Q: What does GFN1-xTB (tight binding) give for Ga4As2PSb in #82 (remark: without LO-TO splitting)?
A: The highest optical phonon frequency at Γ is 291 1/cm.

Task: estimate the PET-MAD-S 1.6 (machine-learned potential) result for Rb2Ca2AsSb in P4mm.
Answer: arithmetic mean of the Voigt and Reuss shear moduli 12.00 GPa, Hill-averaged Young's modulus 30.17 GPa, single-crystal elastic constant C11 45.37 GPa, single-crystal elastic constant C12 3.39 GPa, single-crystal elastic constant C13 14.25 GPa and single-crystal elastic constant C33 32.20 GPa

Task: estimate the rev-vdW-DF2 result for CdSn2Se2Te in #156 (biaxially strained by +3% in the (0001) plane, cell otherwise fixed).
Answer: calculated band gap Eg 0.20 eV

Q: What does r²SCAN+D3(BJ) give for Si3GeS8 in #1?
A: The crystallographic density Dx is 2.465 g cm⁻³, the mean nearest-neighbour distance is 2.137 Å, the unit-cell parameter a is 5.874 Å, the b lattice parameter is 6.179 Å, the unit-cell edge length c is 7.886 Å and the average distance from Si to its 4 nearest neighbors is 2.134 Å.

Task: estimate the r²SCAN result for RbScO2 in I-42d (at 3 GPa).
Answer: crystallographic density Dx 3.763 g cm⁻³, mean nearest-neighbour distance 2.182 Å and shortest distance between scandium and a neighbouring atom 1.967 Å

Q: What does r²SCAN give for ZB GaAs (+2.4% [111] uniaxial strain) (remark: without LO-TO splitting)?
A: The highest optical phonon frequency at Γ is 263 1/cm.
In the lab, unstrained GaAs (F-43m) shows a highest zone-centre phonon of 269.1 cm⁻¹ (polycrystal, 295 K, micro-Raman).

Q: What does PBEsol give for Lu2NbVO8 in #82?
A: The average electron effective mass is 2.78 m₀.

Q: What does evGW0@r²SCAN give for HgZn3SeTe3 in #160?
A: The calculated direct band gap is 0.822 eV.

Task: estimate the rVV10 result for SnCdSe2 in P63mc.
Answer: lowest zone-centre optic mode frequency (negative when imaginary) 17.45 1/cm

Q: What does HSE06 give for LaNiGa3 in #107?
A: The lowest zone-centre optic mode frequency (negative when imaginary) is 85.94 1/cm.

Task: estimate the PBEsol result for AgAl3Bi2Te2 in #115 (remark: without LO-TO splitting).
Answer: highest optical phonon frequency at Γ 321 1/cm

Task: estimate the HSE06 result for L12 MnNi3 in #221 (+1% [001] uniaxial strain).
Answer: calculated band gap Eg 0.00 eV
In the lab, unstrained MnNi3 (ordered fcc, Pm-3m) shows a band gap of 0 eV (metallic, no gap).

Task: estimate the HSE06 result for Ti3C in #167 (lattice fixed to that of Ti3O).
Answer: lowest zone-centre optic mode frequency (negative when imaginary) -159.8 1/cm

Q: What does PBEsol give for ScBS3 in #12?
A: The E_f is -1.06 eV atom⁻¹.

Q: What does SevenNet-l3i5 (machine-learned potential) give for SrMgZnSi2 in I-4m2?
A: The arithmetic mean of the Voigt and Reuss shear moduli is 21.35 GPa, the Hill-averaged Young's modulus is 56.28 GPa, the single-crystal elastic constant C11 is 74.86 GPa, the single-crystal elastic constant C12 is 28.81 GPa, the single-crystal elastic constant C13 is 41.82 GPa and the single-crystal elastic constant C33 is 98.77 GPa.

Q: What does rVV10 give for CrGa2S4 in #164 ((0001) biaxial strain, ε = -0.75%)?
A: The net spin moment is 0.48 μ_B/atom.

Q: What does BEEF-vdW give for YHfPt4Si2 in #187?
A: The E_f is -0.96 eV atom⁻¹.

Task: estimate the r²SCAN result for Rb2AgAlI6 in #225.
Answer: calculated direct band gap 0.411 eV

Task: estimate the PET-MAD-S 1.6 (machine-learned potential) result for CuGa2AsS2 in I-4m2.
Answer: bulk elastic modulus 71 GPa

Task: estimate the PBEsol result for Ni2SnSb in P-6m2 (remark: without LO-TO splitting).
Answer: highest optical phonon frequency at Γ 273 1/cm

Task: estimate the r²SCAN+D3(BJ) result for 2H-SnS2 (-2% [1-100] uniaxial strain).
Answer: mean lateral strain ε_lat 0.543 %

Q: What does PBEsol give for In2AlPSb2 in #119?
A: The arithmetic mean of the Voigt and Reuss shear moduli is 26.40 GPa, the Hill-averaged Young's modulus is 67.91 GPa, the single-crystal elastic constant C11 is 94.03 GPa, the single-crystal elastic constant C12 is 23.81 GPa and the single-crystal elastic constant C13 is 40.77 GPa.

Task: estimate the vdW-DF result for ScTiIrGa in P4mm.
Answer: average DOS within approximately ±0.2 eV of the Fermi level 0.999 states/eV per atom and mean magnitude of the group velocity on the Fermi surface 2.074 10⁵ m/s

Q: What does r²SCAN+SOC give for ScHfTi2Sb2 in I4mm?
A: The volume is 20.4 Å³/atom.

Task: estimate the B3PW91 result for MgCdO2 in R-3m.
Answer: calculated band gap Eg 3.17 eV

Task: estimate the r²SCAN result for wurtzite ZnSe in P63mc (+1% uniaxial strain along [1-100]).
Answer: total energy per atom referenced to zero strain 0.577 meV per atom and σ_uniaxial (tensile > 0) 0.853 GPa

Task: estimate the r²SCAN result for Pb4SSe2Te in #160 (biaxially strained by +3% in the (11-20) plane, cell otherwise fixed).
Answer: lowest zone-centre optic mode frequency (negative when imaginary) 30.23 1/cm

Task: estimate the HSE06 result for Na2Li2SnO4 in #12 (+1.5% [100] uniaxial strain).
Answer: calculated direct band gap 3.824 eV

Q: What does PET-OMat-S (machine-learned potential) give for Mo4Pt in R-3m?
A: The arithmetic mean of the Voigt and Reuss shear moduli is 86.38 GPa, the Hill-averaged Young's modulus is 231.3 GPa, the single-crystal elastic constant C11 is 384.1 GPa, the single-crystal elastic constant C12 is 213.8 GPa, the single-crystal elastic constant C13 is 137.1 GPa and the single-crystal elastic constant C33 is 411.9 GPa.

Q: What does HSE06 give for TiTaWPt in P4mm?
A: The average DOS within approximately ±0.2 eV of the Fermi level is 0.493 states/eV per atom and the mean magnitude of the group velocity on the Fermi surface is 4.523 10⁵ m/s.

Q: What does r²SCAN give for ZrNbPd2Ga2 in #6?
A: The crystallographic density Dx is 9.163 g cm⁻³, the mean nearest-neighbour distance is 2.681 Å, the average distance from Nb to its 12 nearest neighbors is 2.913 Å and the average distance from Zr to its 12 nearest neighbors is 2.912 Å.

Q: What does r²SCAN+D3(BJ) give for RhAlBr6 in #5?
A: The lowest zone-centre optic mode frequency (negative when imaginary) is 75.76 1/cm.